Relaxed structures from a DFT study of vanadium (V, which isn't a vacancy) on Ti's site in Pb2ZrTiO6 (R3m)

They can include metastable forms and reference structures, such as a clean host or a free molecule. Learned potentials proposed many of the starting structures, and made any amorphous part.

A periodic cell (O78Pb26Ti12VZr13, atomic moments summing to 0.9 μB), relaxed in r2SCAN:
130
Lattice="11.4679 -3.3105 4.7477 8.6009 1.6552 -9.4954 2.867 8.2762 9.4954" pbc="T T T"
O 9.943 2.477 -7.595
V 8.695 1.613 -6.269
O 12.901 0.823 -5.351
O 15.793 0.809 -5.332
O 7.145 0.881 -5.329
O 9.975 0.871 -5.328
O 8.536 3.314 -5.329
Pb 11.541 3.325 -4.786
Zr 11.524 -0.023 -3.881
Zr 17.236 -0.01 -3.876
Zr 8.64 4.942 -3.885
O 13.011 -0.888 -2.889
O 15.714 -0.889 -2.878
O 18.747 -0.9 -2.877
O 5.766 1.744 -2.866
O 11.495 1.74 -2.895
O 17.241 1.743 -2.876
O 7.112 4.088 -2.867
O 10.153 4.068 -2.884
O 12.847 4.078 -2.892
Pb 8.655 1.646 -2.451
Pb 14.382 1.646 -2.433
Pb 11.502 6.621 -2.439
Ti 14.38 -1.672 -1.502
Ti 5.768 3.295 -1.511
Ti 11.505 3.301 -1.509
Ti 17.24 3.297 -1.51
O 2.891 -0.007 -0.57
O 8.639 -0.01 -0.59
O 14.343 -0.007 -0.586
O 4.332 2.463 -0.567
O 7.201 2.468 -0.571
O 10.067 2.468 -0.584
O 12.936 2.476 -0.583
O 15.788 2.486 -0.588
O 18.665 2.498 -0.565
O 11.502 4.96 -0.583
O 17.223 4.965 -0.585
O 10.073 7.445 -0.577
O 12.927 7.448 -0.574
Pb 17.361 -0.071 -0.079
Pb 5.766 0.006 -0.058
Pb 14.364 4.934 -0.051
Pb 11.523 -0.002 -0.043
Pb 8.638 4.949 -0.037
Zr 2.892 1.638 0.877
Zr 8.634 1.64 0.866
Zr 14.399 1.629 0.87
Zr 11.507 6.618 0.874
O 11.499 -1.566 1.867
O 7.11 0.745 1.862
O 4.416 0.763 1.861
O 10.152 0.761 1.865
O 12.852 0.769 1.862
O 15.881 0.768 1.899
O 2.91 3.403 1.862
O 8.642 3.388 1.871
O 14.385 3.407 1.858
O 20.114 3.396 1.866
O 7.281 5.708 1.868
O 9.98 5.729 1.861
O 13.014 5.723 1.859
O 18.761 5.728 1.865
O 15.695 5.786 1.861
O 11.446 8.367 1.898
Pb 14.541 8.172 2.235
Pb 8.655 -1.667 2.309
Pb 14.392 -1.651 2.306
Pb 5.772 3.326 2.299
Pb 11.497 3.296 2.299
Pb 17.247 3.261 2.311
Pb 8.727 8.306 2.315
Ti 5.774 -0.001 3.236
Ti 11.505 -0.011 3.234
Ti 14.365 4.943 3.234
Ti 8.639 4.96 3.237
Ti 20.105 4.952 3.236
O 14.349 6.632 4.143
O 10.065 -0.845 4.165
O 12.934 -0.839 4.169
O 5.751 1.642 4.167
O 11.498 1.648 4.162
O 17.231 1.646 4.175
O 4.335 4.12 4.165
O 7.203 4.122 4.168
O 10.076 4.127 4.165
O 12.929 4.135 4.162
O 15.805 4.138 4.163
O 18.668 4.124 4.164
O 8.646 6.607 4.172
O 20.103 6.612 4.167
Pb 14.385 1.636 4.707
Pb 8.644 1.652 4.712
Pb 5.785 6.635 4.709
Pb 11.492 6.572 4.707
Pb 17.262 6.588 4.712
Zr 5.776 3.313 5.615
Zr 11.506 3.283 5.622
Zr 17.248 3.302 5.622
Zr 8.648 8.275 5.609
O 7.285 2.421 6.606
O 9.968 2.439 6.611
O 13.035 2.431 6.615
O 15.726 2.42 6.616
O 5.771 5.058 6.62
O 11.502 5.055 6.601
O 17.213 5.059 6.611
O 4.423 7.389 6.612
O 7.118 7.394 6.616
O 10.156 7.385 6.608
O 12.844 7.398 6.594
Pb 8.636 4.966 7.04
Pb 11.511 -0.087 7.066
Pb 14.38 4.942 7.05
Ti 14.368 1.643 7.983
Ti 5.768 6.618 7.985
Ti 11.508 6.613 7.979
O 12.939 0.805 8.913
O 14.367 3.298 8.917
O 7.199 5.795 8.92
O 10.065 5.789 8.91
O 12.938 5.782 8.906
O 15.793 5.781 8.91
O 18.646 5.772 8.931
Pb 11.52 3.273 9.45
Pb 2.894 8.27 9.461
Zr 8.659 4.941 10.343
Zr 14.371 4.957 10.362
O 12.851 4.079 11.362
O 8.578 6.698 11.362

A periodic cell (O36Pb12Ti5VZr6, charge -2, atomic moments summing to 2.7 μB), relaxed in r2SCAN with forces of up to 0.20 eV/Å left:
60
Lattice="5.7339 -6.621 -4.7477 -2.867 8.2762 -4.7477 5.7339 6.621 4.7477" pbc="T T T"
O 4.362 2.304 -7.621
Pb 2.904 4.858 -7.155
V 2.888 1.63 -6.345
O 5.922 -1.702 -5.277
O 7.103 5.634 -5.299
O 1.358 5.663 -5.257
O 4.26 5.93 -5.277
O 4.3 0.594 -5.235
O 3.039 3.382 -5.237
Pb 2.903 -1.505 -4.832
Pb 0.108 3.264 -4.802
Pb 5.662 3.253 -4.808
Zr 5.749 -0.038 -3.861
Zr 8.622 4.912 -3.898
Zr 2.888 4.951 -3.865
O 7.388 -0.743 -2.854
O 5.583 1.724 -2.859
O 8.47 6.621 -2.863
O 4.328 8.879 -2.863
O 1.625 9.187 -2.862
O 7.29 9.177 -2.872
O 4.322 -1.046 -2.827
O 1.606 -0.773 -2.844
O 1.465 3.911 -2.826
O 7.189 3.903 -2.846
O -1.252 4.195 -2.839
O 4.487 4.206 -2.846
O 2.715 6.718 -2.85
Pb 8.613 1.635 -2.46
Pb 2.904 1.666 -2.46
Pb -0.062 6.621 -2.423
Pb 5.813 6.697 -2.43
Ti 2.893 -1.682 -1.514
Ti 8.624 -1.673 -1.505
Ti 0.012 3.293 -1.504
Ti 5.766 3.314 -1.515
Ti 2.875 8.247 -1.508
O 3.026 -0.017 -0.559
O 8.778 -0.017 -0.561
O 1.366 2.314 -0.55
O 7.089 2.32 -0.56
O 4.243 2.592 -0.582
O 3.048 9.899 -0.575
O 9.986 2.58 -0.54
O 5.878 4.922 -0.535
O 4.205 7.29 -0.528
O 7.04 7.501 -0.493
O 1.387 7.553 -0.542
O 4.24 12.516 -0.549
Pb 0.03 -0.005 -0.036
Pb 5.762 -0.021 -0.035
Pb 2.899 4.965 -0.034
Zr 2.9 1.64 0.846
Zr 8.613 1.68 0.856
Zr 5.758 6.612 0.873
O 2.71 3.381 1.895
O 8.45 3.374 1.936
O 4.329 5.545 1.903
O 5.571 8.339 1.916
Pb 5.764 3.321 2.283

A periodic cell (O78Pb26Ti12VZr13, charge -2, atomic moments summing to 2.6 μB), relaxed in r2SCAN:
130
Lattice="11.4679 -3.3105 4.7477 8.6009 1.6552 -9.4954 2.867 8.2762 9.4954" pbc="T T T"
O 10.038 2.36 -7.62
V 8.591 1.65 -6.353
O 10.03 0.663 -5.256
O 15.712 0.751 -5.323
O 7.027 0.867 -5.257
O 12.866 0.883 -5.31
O 8.715 3.398 -5.257
Pb 11.34 3.265 -4.803
Zr 11.454 0.001 -3.873
Zr 17.183 0.011 -3.891
Zr 8.589 4.956 -3.872
O 13.051 -0.792 -2.867
O 18.724 -0.77 -2.878
O 11.346 1.755 -2.863
O 17.106 1.762 -2.868
O 7.122 3.993 -2.859
O 12.845 3.99 -2.866
O 15.74 -0.977 -2.85
O 5.601 1.745 -2.846
O 10.163 4.192 -2.843
Pb 8.606 1.663 -2.451
Pb 14.337 1.656 -2.437
Pb 11.446 6.6 -2.441
Ti 14.323 -1.656 -1.502
Ti 5.724 3.314 -1.503
Ti 11.471 3.3 -1.505
Ti 17.197 3.308 -1.51
O 2.943 0.004 -0.582
O 8.67 -0.005 -0.58
O 14.414 -0.002 -0.568
O 7.118 2.405 -0.572
O 12.855 2.393 -0.571
O 9.978 2.546 -0.58
O 18.581 2.451 -0.553
O 4.247 2.57 -0.568
O 15.704 2.563 -0.583
O 11.563 4.947 -0.562
O 17.247 4.972 -0.571
O 9.985 7.36 -0.574
O 12.847 7.514 -0.566
Pb 17.281 -0.072 -0.047
Pb 5.735 -0.016 -0.033
Pb 11.471 -0.015 -0.035
Pb 14.347 4.949 -0.032
Pb 8.582 4.95 -0.027
Zr 8.596 1.641 0.865
Zr 14.348 1.638 0.872
Zr 2.87 1.665 0.862
Zr 11.46 6.6 0.864
Zr 17.187 6.618 0.881
O 11.38 -1.562 1.872
O 7.132 0.683 1.866
O 12.866 0.692 1.874
O 4.435 0.848 1.865
O 10.165 0.845 1.861
O 15.907 0.863 1.881
O 2.753 3.408 1.895
O 8.498 3.387 1.869
O 14.248 3.398 1.86
O 19.963 3.43 1.883
O 9.974 5.645 1.874
O 15.728 5.64 1.88
O 7.271 5.78 1.878
O 13.027 5.816 1.901
O 18.753 5.829 1.881
O 11.352 8.32 1.874
Pb 8.59 -1.663 2.308
Pb 14.34 -1.658 2.305
Pb 5.742 3.309 2.316
Pb 11.458 3.304 2.32
Pb 17.181 3.31 2.313
Pb 14.235 8.308 2.346
Pb 8.669 8.35 2.345
Ti 5.711 -0.007 3.236
Ti 11.463 0.001 3.246
Ti 8.595 4.972 3.247
Ti 14.323 4.958 3.247
Ti 20.055 4.953 3.245
O 12.85 -0.897 4.183
O 9.984 -0.769 4.162
O 5.813 1.654 4.162
O 11.529 1.653 4.172
O 17.286 1.654 4.181
O 9.989 4.049 4.164
O 15.726 4.033 4.167
O 4.257 4.078 4.168
O 7.123 4.179 4.178
O 12.862 4.169 4.171
O 18.579 4.203 4.182
O 8.639 6.589 4.198
O 14.448 6.569 4.22
O 20.144 6.616 4.177
Pb 8.585 1.688 4.713
Pb 14.315 1.676 4.721
Pb 5.749 6.621 4.715
Pb 17.175 6.618 4.722
Pb 11.475 6.77 4.688
Zr 5.695 3.295 5.617
Zr 11.452 3.331 5.63
Zr 17.199 3.309 5.631
Zr 8.597 8.277 5.623
O 9.958 2.391 6.618
O 15.712 2.357 6.609
O 7.269 2.507 6.612
O 13.023 2.522 6.618
O 5.615 5.043 6.629
O 11.377 5.056 6.646
O 17.074 5.06 6.623
O 7.104 7.286 6.627
O 4.424 7.475 6.618
O 10.159 7.464 6.634
O 12.867 7.297 6.652
Pb 11.473 -0.094 7.094
Pb 8.583 4.968 7.06
Pb 14.314 4.975 7.058
Ti 14.322 1.657 7.993
Ti 5.723 6.616 7.991
Ti 11.458 6.609 7.988
O 14.409 3.327 8.914
O 7.112 5.718 8.932
O 12.839 5.719 8.948
O 9.971 5.858 8.926
O 15.691 5.883 8.922
O 12.865 0.95 8.963
O 18.532 5.694 8.963
Pb 11.46 3.294 9.465
Zr 14.326 4.959 10.367
O 12.858 4.005 11.375
O 8.522 6.718 11.365
Pb 14.326 4.965 14.222

A periodic cell (O36Pb12Ti5VZr6, charge +1), relaxed in HSE06 with forces of up to 0.16 eV/Å left:
60
Lattice="5.7339 -6.621 -4.7477 -2.867 8.2762 -4.7477 5.7339 6.621 4.7477" pbc="T T T"
Pb 2.878 1.675 -9.457
O 4.202 2.426 -7.602
V 2.869 1.65 -6.178
O 4.192 0.894 -5.369
O 2.861 3.196 -5.38
O 5.719 -1.635 -5.345
O 1.432 5.774 -5.343
O 4.303 5.76 -5.331
O 7.15 5.789 -5.303
Pb 5.786 3.337 -4.744
Zr 5.769 -0.009 -3.854
Zr 2.871 4.988 -3.867
Zr 8.608 5.011 -3.837
O 4.228 -0.885 -2.894
O 7.226 -0.902 -2.87
O 5.717 1.748 -2.879
O 1.345 4.108 -2.889
O 4.381 4.102 -2.885
O 7.09 4.084 -2.881
O 2.859 6.701 -2.872
O 1.516 9.044 -2.871
O 4.212 9.05 -2.871
O 7.264 9.043 -2.852
O 8.599 6.748 -2.844
Pb 5.743 -3.26 -2.456
Pb 0.082 6.619 -2.45
Pb 2.88 1.657 -2.408
Pb 8.614 1.698 -2.403
Pb 5.686 6.605 -2.439
Ti 2.873 -1.651 -1.491
Ti 8.607 -1.663 -1.469
Ti 0.009 3.315 -1.492
Ti 5.735 3.308 -1.483
Ti 2.875 8.301 -1.472
O 2.877 -0.003 -0.58
O 8.584 -0.014 -0.568
O 1.427 2.505 -0.567
O 4.306 2.496 -0.564
O 7.157 2.49 -0.568
O 10.042 2.491 -0.571
O 5.743 4.987 -0.593
O 1.42 7.463 -0.583
O 4.317 7.464 -0.582
O 7.275 7.507 -0.622
O 2.869 9.931 -0.564
O 4.315 12.417 -0.568
Pb 5.74 0.05 -0.004
Pb 2.881 4.926 -0.003
Pb 8.595 4.92 0.005
Pb 5.692 9.952 -0.001
Zr 2.855 1.642 0.913
Zr 8.624 1.628 0.907
Zr 5.706 6.607 0.908
O 2.868 3.409 1.868
O 8.592 3.405 1.858
O 4.22 5.74 1.883
O 7.246 5.745 1.861
O 5.745 8.373 1.862
O 4.376 10.699 1.865
Pb 5.758 3.319 2.337

A periodic cell (O36Pb12Ti5VZr6, net moment 1 μB), relaxed in HSE06 with forces of up to 0.10 eV/Å left:
60
Lattice="5.7339 -6.621 -4.7477 -2.867 8.2762 -4.7477 5.7339 6.621 4.7477" pbc="T T T"
O 4.152 2.506 -7.593
Pb 2.891 4.864 -7.167
V 2.931 1.62 -6.254
O 5.698 -1.635 -5.326
O 4.15 0.907 -5.313
O 2.731 3.33 -5.324
O 1.401 5.833 -5.313
O 4.307 5.793 -5.312
O 7.153 5.807 -5.32
Pb 0.16 3.26 -4.798
Pb 5.847 3.3 -4.765
Pb 2.906 -1.683 -4.741
Pb 2.839 8.279 -4.743
Zr 5.794 -0.032 -3.864
Zr 2.93 4.937 -3.89
Zr 8.657 4.968 -3.852
O 7.262 -0.869 -2.865
O 4.188 -0.822 -2.892
O 5.702 1.743 -2.898
O 4.352 4.053 -2.851
O 7.068 4.093 -2.894
O 1.302 4.169 -2.882
O 2.75 6.697 -2.876
O 4.198 9.027 -2.862
O 7.208 9.042 -2.873
O 1.487 9.05 -2.889
O 8.511 6.727 -2.846
Pb 0.26 6.523 -2.508
Pb 3.002 1.621 -2.433
Pb 8.687 1.707 -2.421
Pb 5.887 6.668 -2.427
Ti 2.877 -1.655 -1.484
Ti 8.604 -1.646 -1.48
Ti 0.02 3.307 -1.485
Ti 5.749 3.321 -1.492
Ti 2.893 8.298 -1.477
O 2.852 0.007 -0.574
O 8.618 -0.004 -0.573
O 1.422 2.52 -0.564
O 4.315 2.47 -0.567
O 7.166 2.493 -0.583
O 5.72 4.953 -0.575
O 1.381 7.474 -0.587
O 7.099 7.509 -0.575
O 2.796 9.926 -0.56
O 4.291 12.429 -0.56
O 10.052 2.476 -0.548
O 4.231 7.446 -0.544
Pb 11.45 0.006 0.003
Pb 2.948 4.957 -0.004
Zr 8.578 1.648 0.881
Zr 2.85 1.654 0.887
Zr 5.765 6.639 0.877
O 2.871 3.412 1.871
O 8.616 3.407 1.872
O 4.239 5.726 1.869
O 7.226 5.713 1.869
O 5.729 8.385 1.885
O 4.326 10.676 1.924
Pb 5.718 3.398 2.337

A periodic cell (O36Pb12Ti5VZr6, charge -1, net moment 2 μB), relaxed in HSE06 with forces of up to 0.10 eV/Å left:
60
Lattice="5.7339 -6.621 -4.7477 -2.867 8.2762 -4.7477 5.7339 6.621 4.7477" pbc="T T T"
O 4.251 2.444 -7.634
Pb 2.885 4.931 -7.124
V 2.873 1.657 -6.328
O 5.748 -1.679 -5.311
O 4.329 0.763 -5.288
O 2.865 3.376 -5.312
O 1.415 5.805 -5.307
O 4.313 5.816 -5.316
O 7.166 5.801 -5.335
Pb 2.873 -1.541 -4.754
Pb 0.078 3.3 -4.751
Pb 5.67 3.284 -4.756
Pb 2.884 8.269 -4.731
Zr 5.726 -0.002 -3.865
Zr 8.604 4.94 -3.878
Zr 2.871 4.963 -3.862
O 4.208 -0.872 -2.86
O 7.264 -0.866 -2.875
O 5.728 1.754 -2.885
O 1.359 4.065 -2.867
O 4.372 4.065 -2.874
O 7.077 4.089 -2.877
O 2.866 6.729 -2.882
O 8.591 6.701 -2.9
O 1.517 9.055 -2.883
O 4.218 9.063 -2.885
O 7.218 9.065 -2.878
Pb 2.891 1.681 -2.427
Pb 8.622 1.654 -2.414
Pb -0.058 6.672 -2.379
Pb 5.816 6.669 -2.386
Ti 2.872 -1.654 -1.483
Ti 8.609 -1.648 -1.489
Ti 0.004 3.316 -1.485
Ti 5.745 3.318 -1.493
Ti 2.871 8.27 -1.49
O 2.857 -0.002 -0.581
O 8.608 0.005 -0.585
O 1.423 2.468 -0.583
O 4.308 2.474 -0.593
O 7.156 2.479 -0.588
O 10.045 2.471 -0.577
O 5.713 4.941 -0.568
O 1.451 7.449 -0.569
O 4.274 7.447 -0.567
O 2.865 9.928 -0.592
O 4.303 12.412 -0.576
O 7.129 7.386 -0.532
Pb 0.005 0.018 -0.003
Pb 2.876 4.998 0.012
Zr 2.885 1.666 0.867
Zr 8.598 1.688 0.874
Zr 5.752 6.634 0.877
O 2.863 3.411 1.866
O 8.591 3.413 1.884
O 4.211 5.742 1.867
O 7.237 5.731 1.888
O 5.713 8.374 1.875
O 4.38 10.711 1.881
Pb 5.756 3.332 2.337

A periodic cell (O36Pb12Ti5VZr6, charge -2, net moment 3 μB), relaxed in HSE06 with forces of up to 0.15 eV/Å left:
60
Lattice="5.7339 -6.621 -4.7477 -2.867 8.2762 -4.7477 5.7339 6.621 4.7477" pbc="T T T"
Pb 2.872 1.66 -9.473
O 4.273 2.448 -7.673
Pb 2.872 4.858 -7.094
V 2.868 1.656 -6.351
O 5.775 -1.695 -5.293
O 4.384 0.71 -5.257
O 2.866 3.444 -5.251
O 1.405 5.825 -5.286
O 4.313 5.842 -5.296
O 7.16 5.778 -5.345
Pb 2.884 -1.443 -4.772
Pb 5.623 3.255 -4.755
Pb 0.125 3.283 -4.749
Pb 2.885 8.277 -4.729
Zr 5.733 -0.013 -3.852
Zr 8.606 4.91 -3.898
Zr 2.871 4.978 -3.851
O 4.212 -0.879 -2.852
O 7.29 -0.859 -2.87
O 5.716 1.749 -2.885
O 1.361 4.068 -2.857
O 4.374 4.077 -2.862
O 7.068 4.071 -2.887
O 8.573 6.646 -2.926
O 2.861 6.76 -2.877
O 1.521 9.07 -2.89
O 4.222 9.069 -2.893
O 7.199 9.096 -2.919
Pb 8.632 1.631 -2.416
Pb 2.895 1.693 -2.431
Pb -0.094 6.682 -2.363
Pb 5.859 6.703 -2.38
Ti 2.874 -1.655 -1.491
Ti 8.606 -1.657 -1.489
Ti -0.001 3.321 -1.49
Ti 5.754 3.335 -1.504
Ti 2.873 8.257 -1.497
O 2.868 0.005 -0.593
O 8.615 0.01 -0.593
O 1.431 2.464 -0.6
O 4.302 2.475 -0.612
O 7.149 2.468 -0.603
O 10.037 2.481 -0.588
O 5.712 4.93 -0.556
O 1.457 7.449 -0.563
O 4.26 7.437 -0.559
O 2.873 9.925 -0.61
O 4.295 12.408 -0.583
O 7.074 7.368 -0.506
Pb 2.868 4.996 0.02
Zr 2.892 1.67 0.85
Zr 8.587 1.718 0.857
Zr 5.744 6.627 0.887
O 2.849 3.411 1.862
O 8.584 3.419 1.893
O 4.206 5.73 1.873
O 7.238 5.739 1.892
O 5.701 8.373 1.877
O 4.39 10.712 1.881
Pb 5.766 3.316 2.335

A periodic cell (O36Pb12Ti5VZr6, charge -3), relaxed in HSE06 with forces of up to 0.11 eV/Å left:
60
Lattice="5.7339 -6.621 -4.7477 -2.867 8.2762 -4.7477 5.7339 6.621 4.7477" pbc="T T T"
O 4.284 2.411 -7.623
Pb 2.814 4.899 -7.108
V 2.871 1.671 -6.35
O 5.81 -1.641 -5.318
O 4.296 0.745 -5.297
O 2.906 3.333 -5.305
O 1.427 5.761 -5.302
O 4.296 5.809 -5.33
O 7.168 5.797 -5.302
Pb 2.813 -1.451 -4.804
Pb 5.655 3.294 -4.749
Pb 8.57 8.268 -4.745
Zr 5.71 -0.018 -3.908
Zr 8.579 4.944 -3.904
Zr 2.847 4.978 -3.898
O 4.235 -0.906 -2.869
O 7.29 -0.806 -2.882
O 5.747 1.751 -2.907
O 1.399 4.044 -2.869
O 4.401 4.111 -2.894
O 7.106 4.072 -2.863
O 2.859 6.73 -2.884
O 8.592 6.702 -2.868
O 4.26 9.025 -2.881
O 1.579 9.135 -2.889
O 7.243 9.09 -2.892
Pb 8.513 1.581 -2.407
Pb 2.781 1.687 -2.415
Pb -0.099 6.619 -2.397
Pb 5.749 6.737 -2.383
Ti 2.847 -1.648 -1.554
Ti 8.592 -1.673 -1.533
Ti -0.042 3.294 -1.539
Ti 5.717 3.327 -1.53
Ti 2.835 8.267 -1.539
O 2.927 0.011 -0.56
O 8.639 0.016 -0.582
O 7.134 2.442 -0.571
O 1.435 2.472 -0.564
O 4.285 2.502 -0.6
O 10.026 2.502 -0.579
O 4.278 7.446 -0.555
O 1.421 7.479 -0.581
O 2.925 9.956 -0.575
O 4.273 12.45 -0.571
O 5.754 4.948 -0.546
O 7.107 7.412 -0.546
Pb 5.708 0.022 -0.011
Pb 2.821 4.959 -0.009
Pb 5.733 9.936 -0.01
Zr 2.863 1.647 0.827
Zr 8.581 1.702 0.835
Zr 5.704 6.629 0.836
O 2.869 3.419 1.855
O 8.569 3.402 1.896
O 4.228 5.735 1.887
O 7.277 5.814 1.892
O 5.727 8.385 1.876
O 4.433 10.791 1.872
Pb 5.723 3.295 2.358

A periodic cell (O36Pb12Ti5VZr6, charge -3, net moment 4 μB), relaxed in HSE06 with forces of up to 0.10 eV/Å left:
60
Lattice="5.7339 -6.621 -4.7477 -2.867 8.2762 -4.7477 5.7339 6.621 4.7477" pbc="T T T"
O 4.244 2.406 -7.626
Pb 2.752 4.92 -7.1
V 2.848 1.659 -6.342
O 5.79 -1.681 -5.317
O 4.336 0.708 -5.285
O 2.968 3.322 -5.313
O 1.529 5.746 -5.29
O 4.338 5.803 -5.325
O 7.147 5.813 -5.315
Pb 2.808 -1.456 -4.794
Pb 2.739 8.207 -4.759
Pb 5.649 3.271 -4.738
Zr 5.714 -0.005 -3.888
Zr 2.846 4.926 -3.879
Zr 8.584 4.94 -3.877
O 4.248 -0.924 -2.876
O 7.293 -0.813 -2.882
O 5.728 1.736 -2.886
O 7.11 4.048 -2.867
O 1.38 4.056 -2.862
O 4.438 4.096 -2.881
O 2.882 6.688 -2.92
O 8.618 6.728 -2.898
O 4.245 9.021 -2.907
O 7.209 9.082 -2.922
O 1.523 9.165 -2.906
Pb 2.812 1.622 -2.396
Pb 8.465 1.588 -2.445
Pb -0.087 6.62 -2.375
Pb 5.698 6.764 -2.391
Pb 2.878 11.544 -2.372
Ti 2.824 -1.662 -1.559
Ti 2.828 8.265 -1.561
Ti 8.592 -1.679 -1.498
Ti -0.031 3.303 -1.484
Ti 5.706 3.353 -1.487
O 8.62 0.007 -0.626
O 2.948 0.136 -0.553
O 7.134 2.43 -0.622
O 1.402 2.486 -0.579
O 10.027 2.499 -0.6
O 4.281 2.574 -0.579
O 5.786 4.935 -0.551
O 1.41 7.435 -0.557
O 4.387 7.422 -0.559
O 7.174 7.388 -0.579
O 2.973 10.042 -0.552
O 4.239 12.491 -0.54
Pb 2.858 5.004 0.011
Pb 5.682 9.962 0.005
Pb 2.856 14.852 -0.004
Zr 8.567 1.681 0.821
Zr 2.84 1.674 0.86
Zr 5.708 6.665 0.859
O 7.285 5.862 1.835
O 8.556 3.361 1.86
O 2.847 3.459 1.852
O 4.237 5.742 1.867
O 5.727 8.409 1.861
O 4.427 10.785 1.884

A periodic cell (O36Pb12Ti5VZr6, charge -3, net moment 4 μB), relaxed in HSE06 with forces of up to 0.20 eV/Å left:
60
Lattice="5.7339 -6.621 -4.7477 -2.867 8.2762 -4.7477 5.7339 6.621 4.7477" pbc="T T T"
Pb 2.873 1.668 -9.476
O 4.345 2.306 -7.663
Pb 2.894 4.853 -7.125
V 2.868 1.648 -6.349
O 5.884 -1.707 -5.285
O 4.33 0.592 -5.256
O 3.002 3.468 -5.277
O 1.346 5.739 -5.29
O 7.111 5.662 -5.346
O 4.267 5.949 -5.297
Pb 2.857 -1.457 -4.781
Pb 5.599 3.293 -4.774
Pb 0.114 3.268 -4.743
Zr 5.732 -0.033 -3.86
Zr 8.621 4.917 -3.918
Zr 2.858 5.016 -3.866
O 7.36 -0.754 -2.866
O 5.614 1.733 -2.902
O 7.224 3.923 -2.903
O 1.44 3.966 -2.862
O -1.26 4.2 -2.886
O 4.413 4.192 -2.917
O 8.478 6.634 -2.925
O 4.323 8.927 -2.868
O 1.593 9.163 -2.88
O 7.296 9.196 -2.942
O 4.267 -0.973 -2.85
O 2.76 6.754 -2.848
Pb 8.522 1.707 -2.413
Pb 2.899 1.757 -2.407
Pb -0.122 6.675 -2.386
Pb 5.816 6.743 -2.366
Ti 5.747 3.374 -1.558
Ti 2.885 -1.64 -1.49
Ti 8.607 -1.636 -1.47
Ti -0.014 3.312 -1.476
Ti 2.854 8.254 -1.484
O 2.93 -0.021 -0.582
O 8.759 -0.038 -0.559
O 7.142 2.243 -0.563
O 1.335 2.364 -0.57
O 4.158 2.508 -0.577
O 9.98 2.592 -0.592
O 1.396 7.54 -0.562
O 2.999 9.917 -0.611
O 4.245 12.491 -0.613
O 5.811 4.988 -0.54
O 4.179 7.349 -0.52
O 6.983 7.51 -0.501
Pb 5.787 0.088 0.005
Pb 2.896 4.976 0.015
Zr 2.904 1.674 0.86
Zr 8.584 1.724 0.863
Zr 5.73 6.637 0.891
O 2.7 3.387 1.882
O 8.481 3.417 1.886
O 4.289 5.571 1.877
O 7.292 5.822 1.869
O 5.607 8.385 1.889
Pb 5.755 3.374 2.311

A periodic cell (O36Pb12Ti5VZr6, charge +1), relaxed in DD-RSH-CAM with forces of up to 0.20 eV/Å left:
60
Lattice="5.7339 -6.621 -4.7477 -2.867 8.2762 -4.7477 5.7339 6.621 4.7477" pbc="T T T"
Pb 2.877 1.676 -9.436
O 4.205 2.427 -7.618
V 2.87 1.651 -6.174
O 4.191 0.894 -5.385
O 2.863 3.194 -5.394
O 5.721 -1.637 -5.349
O 1.431 5.773 -5.348
O 4.304 5.759 -5.336
O 7.147 5.784 -5.313
Pb 5.788 3.34 -4.721
Zr 2.871 5.002 -3.857
Zr 5.779 -0.016 -3.843
Zr 8.607 5.011 -3.834
O 4.229 -0.887 -2.903
O 7.231 -0.905 -2.873
O 5.718 1.748 -2.888
O 1.345 4.109 -2.899
O 4.381 4.104 -2.894
O 7.09 4.087 -2.884
O 2.859 6.708 -2.878
O 8.599 6.747 -2.86
O 1.516 9.045 -2.878
O 4.211 9.05 -2.877
O 7.263 9.048 -2.868
Pb 5.74 -3.258 -2.433
Pb 2.879 1.656 -2.375
Pb 8.613 1.705 -2.371
Pb 0.082 6.614 -2.427
Pb 5.687 6.602 -2.415
Ti 2.873 -1.652 -1.492
Ti 8.607 -1.665 -1.466
Ti 0.008 3.317 -1.495
Ti 5.735 3.31 -1.487
Ti 2.875 8.302 -1.472
O 2.88 -0.01 -0.588
O 8.582 -0.019 -0.575
O 1.425 2.509 -0.577
O 4.31 2.499 -0.574
O 7.152 2.492 -0.579
O 10.043 2.497 -0.581
O 5.742 4.986 -0.596
O 1.42 7.464 -0.588
O 4.316 7.465 -0.588
O 7.276 7.508 -0.639
O 2.869 9.925 -0.572
O 4.318 12.414 -0.579
Pb 5.739 0.057 0.01
Pb 2.879 4.915 0.009
Pb 8.596 4.918 0.025
Pb 5.691 9.954 0.02
Zr 2.855 1.641 0.91
Zr 8.624 1.631 0.907
Zr 5.694 6.6 0.921
O 2.865 3.408 1.862
O 8.593 3.405 1.853
O 4.214 5.736 1.88
O 7.248 5.747 1.852
O 5.744 8.373 1.853
O 4.378 10.703 1.859
Pb 5.759 3.317 2.365
